First-principles data

According to r2SCAN+D3(BJ), InBi2Te4 (R3m) (R3m chemical order, 30% hetero-pairs) has a volume per atom of 33.3 Å3/atom.
According to SevenNet-l3i5 (machine-learned potential), Nb6NiPt (Pm-3) has a volume per atom of 17.2 Å3/atom.
At the r²SCAN level, BeAg2SnTe4 (P1) shows a volume per atom of 30.5 Å3/atom.
At the GGA-PBEsol level, MgPbP2 (I-42d) shows a volume per atom of 26.2 Å3/atom.
According to GGA-PBEsol, MnSn2 (I4/mcm) has a volume per atom of 18.8 Å3/atom. Experimentally, MnSn2 (I4/mcm) has a volume of 20.13 Å³/atom (diffraction).
At the PET-MAD-S 1.6 (machine-learned potential) level, Pd (Fm-3m) (+0.75% biaxial strain in the (111) plane) shows a volume per atom of 15.0 Å3/atom. Experimentally, unstrained Pd (Fm-3m) has a volume of 14.75 Å³/atom (diffraction).
According to r²SCAN, HfZr3Ti3Ga (P3m1) has a volume per atom of 19.8 Å3/atom.
According to optB86b-vdW, La2AgPb (Fm-3m) has a volume per atom of 29.4 Å3/atom.
At the PET-OMat-S (machine-learned potential) level, Co3CuAl4 (P2/m) (+3.6% uniaxial strain along [001]) shows a volume per atom of 12.5 Å3/atom.
According to rVV10, Kr (Fm-3m) (8 GPa) has a volume per atom of 28.4 Å3/atom.
According to r²SCAN, Ag3AsO4 (P-43n) (at 2 GPa) has a volume per atom of 14.2 Å3/atom. Measurements on Ag3AsO4 (P-43n) at ambient pressure find a volume of 14.31 Å³/atom (diffraction).
At the GGA-PBEsol level, LiVSe2 (P-3m1) (4 GPa) shows a volume per atom of 16.6 Å3/atom.
At the r²SCAN level, Pd8Ni3Pt (P1) shows a volume per atom of 14.2 Å3/atom.
At the PET-OMat-S+D3(BJ) (machine-learned potential) level, monoclinic Ba2BiTaO6 (-4.5% [010] uniaxial strain) shows a volume per atom of 15.6 Å3/atom.
According to r²SCAN, Ca2Y3LuO8 (Cm) has a volume per atom of 13.9 Å3/atom.
At the DFT-LDA level, AlB2-type HfB2 (P6/mmm) (+3% [0001] uniaxial strain) shows a volume per atom of 9.7 Å3/atom. As measured, unstrained HfB2 (P6/mmm) has a volume of 9.90 Å³/atom (diffraction).
According to PET-MAD-S 1.6 (machine-learned potential), Cd2MgSSe2 (P-3m1) has a volume per atom of 21.2 Å3/atom.
According to GAM, In2ZnSiO4 (C2/m) has a volume per atom of 12.8 Å3/atom.
At the GGA-PBEsol level, TaW6 (C2/m) shows a volume per atom of 15.9 Å3/atom.
At the r²SCAN level, Sr2FeCuO4 (C2/m) (4.5 GPa) shows a volume per atom of 14.1 Å3/atom.
At the r2SCAN+rVV10 level, SnSi3O6 (R-3) shows a volume per atom of 12.8 Å3/atom.
At the r²SCAN level, Sn2Te3 (P1) (-0.5% biaxial strain in the (001) plane) shows a volume per atom of 34.3 Å3/atom.
According to HSE, TaNb2Cr2N5 (Imm2) has a volume per atom of 9.9 Å3/atom.
According to HSEsol, Ti3C2Si MAX phase ((10-10)-plane biaxial strain: +2%) has a volume per atom of 12.0 Å3/atom. When unstrained Ti3C2Si (P63/mmc) is measured, the volume is 11.96 Å³/atom (diffraction).